First-principles data

We ran EAM (force field) on Fe₂Co₂NiPt₃ [Fmmm] and found that its vt (polycrystal) is 1.906 km s⁻¹ and its θD from elastic constants is 277.4 K.
We ran GFN1-xTB (tight binding) on Sn₃Ge₂ [Imm2] and found that its bulk modulus B is 64 GPa.
We ran r²SCAN+SOC on Cu₂CdSiSTe₂Se [Cm] (applied [100]–[010] shear of +2.4%) and found that its computed lowest direct bandgap is 0.584 eV.
When Li₄AgAu₃O₄ [C2/m] is calculated with hybrid DFT (HSE06), the computed lowest direct bandgap is 1.894 eV and the hole effective mass (harmonic mean over directions) is 0.354 m_0.
When Cd₄ZnS₃Te₂ [R3m] is calculated with HISS+SOC, the computed Eg is 0.64 eV.
When thortveitite (scandium pyrosilicate) [C2/m] (+3% biaxial strain in (100), no Poisson relaxation) is calculated with DFT (PBEsol), the lowest q = 0 optical phonon frequency ν_opt (minus sign if imaginary) is 143.3 cm^-1, the mean electronic dielectric constant ε∞ is 3.612 and the static refractive index n(0) averaged over directions is 1.901. As measured, unstrained Sc2Si2O7 (C2/m) has a refractive index of 1.803 (at 589 nm, greatest principal value).
When CdSnO3 [P21/m] (-2.25% uniaxial strain along [010], other dimensions held) is calculated with WC, the computed Eg is 0.62 eV. When unstrained CdSnO3 (Pnma) is measured, the optical gap is 3.0 eV (at an unstated temperature).
We ran GFN1-xTB (tight binding) on 1T-titanium disulphide [P3̄m1] (remark: doubtful: it relaxed to a cell whose proportions differ from the given one's by over 8%) and found that its lowest q = 0 optical phonon frequency ν_opt (minus sign if imaginary) is 223.1 cm^-1.
We ran DFT (PBEsol) on thortveitite-type cadmium pyrovanadate and found that its ΔEf is -2.01 eV/atom.
When MgLaAuGa [F-43m] is calculated with WC, the average vF is 6.574 10⁵ m/s.
When K3NaC4N4 [Fmm2] is calculated with DFT (r2SCAN), the ΔEf is -0.38 eV/atom.
When ZnTe (zinc telluride) (applied [001]–[110] shear of +4.5%) is calculated with mBJ, the computed lowest direct bandgap is 2.290 eV. Experiment gives unstrained ZnTe (F-43m) a band gap of 2.3 eV (bulk).
When LaIn₂SbTe₆ [Pm] is calculated with rVV10, the ΔEf is -0.50 eV/atom.
We ran DFT (r2SCAN) on BiSbF₆ [Amm2] and found that its calculated density is 6.636 g/cm³, its average distance from each atom to its closest neighbor is 2.197 Å, its unit-cell edge length a is 7.326 Å, its unit-cell edge length b is 3.757 Å, its average distance between Bi and its 9 nearest neighbours is 2.436 Å and its average distance between Sb and its 9 nearest neighbours is 2.423 Å.
We ran HISS+SOC on La₂ZnGe [Fm3̄m] and found that its lowest q = 0 optical phonon frequency ν_opt (minus sign if imaginary) is 113.1 cm^-1.
When Mg₂AsP₃ [C2] is calculated with DFT (PBEsol) (remark: doubtful), the static relative permittivity is 13.6.
When MgScY [I4mm] is calculated with DFT (PBEsol) (remark: doubtful: the average over energy may be far from the value at the Fermi level itself, and can even change the other way), the N(E) within ~0.2 eV of EF is 1.607 states/eV per atom.
We ran PET-OMat-S (machine-learned potential) on Cd₂MnS₃ [P6₃mc] (+1% (112̄0) biaxial strain) (remark: not the ground state) and found that its elastic strain energy is 1.174 meV atom⁻¹ and its mean in-plane stress σ∥ (positive = tensile) is 0.774 GPa.
We ran MS-B86bl on Pb₄SSeTe₂ [Pmm2] and found that its volume per atom is 31.5 Å^3/atom.
When RbLiCdSeS [C222₁] is calculated with DFT (PBEsol), the bulk modulus B is 25 GPa.
We ran PET-MAD-S 1.6+D3(BJ) (machine-learned potential) on In₄GeSb₂Se [I4̄2m] and found that its bulk modulus B is 47 GPa.
We ran DFT (PBEsol) on Fr₂Li₃I₂Br₃ [C2/m] and found that its highest Γ-point phonon frequency of the simulation cell is 339.3 cm^-1 and its hole effective mass (harmonic mean over directions) is 1.001 m_0.
When CsK₂PO₄ [I4̄2m] (under 5 GPa) is calculated with DFT (r2SCAN), the lowest q = 0 optical phonon frequency ν_opt (minus sign if imaginary) is 39.41 cm^-1, the mean electronic dielectric constant ε∞ is 2.570, the static refractive index n(0) averaged over directions is 1.603 and the birefringence Δn (ne − no) is 0.007.
We ran OFR2 on CsK₂TlCl₄ [P2/m] (+1.6% (001) biaxial strain) and found that its volume per atom is 33.1 Å^3/atom.